First-principles data

hexagonal ordered Si0.5Ge0.5 (P-6m2, hexagonal), substitutional aluminum impurity at the silicon site (AlSi), biaxial ε∥ = +0.8% on (0001), 4.17% Al; DFT-r2SCAN; unit-cell parameter a 3.938 angstrom; lattice parameter c 6.456 angstrom; ⟨d⟩ from the doped site to its 4 NNs 2.449 angstrom; ΔV/V (per-atom volumes) 0.212 %
rhombohedral CuGaSTe (R3m, rhombohedral); DFT-PBEsol; unit-cell parameter a 3.975 angstrom; lattice parameter c 19.65 angstrom; mass density 5.426 g/cm^3; average nearest-neighbor distance 2.360 angstrom; minimum interatomic distance 2.241 angstrom
tetragonal intermetallic La2Ni2In (P4/mbm, tetragonal); DFT-r2SCAN; unit-cell parameter a 7.627 angstrom; lattice parameter c 3.868 angstrom; mass density 7.528 g/cm^3; average nearest-neighbor distance 2.799 angstrom; minimum interatomic distance 2.535 angstrom; vs lab value: a = 7.645, c = 3.891 Å (tetragonal Mo2FeB2 type, single crystal, powder XRD)
tetragonal ordered RbCl0.5Br0.5 (P4/mmm, tetragonal); DFT-PBE; unit-cell parameter a 4.856 angstrom; lattice parameter c 6.868 angstrom; mass density 2.935 g/cm^3; average nearest-neighbor distance 3.434 angstrom; average bond length from Rb to its 6 closest atoms 3.434 angstrom